DFT results

vacancy-ordered double perovskite potassium hexachlorotitanate, +1.6% strain applied along the [110] axis
functional: PBEsol
theoretical band gap: 2.02 eV

HfSiC2 in P3m1, -1.5% biaxial strain in the (11-20) plane
functional: r2SCAN
remark: doubtful
harmonic average of the effective mass of holes over crystal directions: 0.973 m_e

AgInO2 in P4/mmm
functional: PBE+D3(BJ)
Fermi-surface average of vF: 2.241 10⁵ m/s

alpha-magnesium, at 8 GPa
functional: SCAN
mean atomic volume: 19.3 Å³/atom
experiment: Mg (P63/mmc) at ambient pressure: volume = 23.79 Å³/atom (diffraction)